Benchmark for C20H22O6 (C2)

Volume: calculated: r²SCAN+rVV10 8.35 Å³/atom | expt.: 8.90 Å³/atom (293 K, diffraction)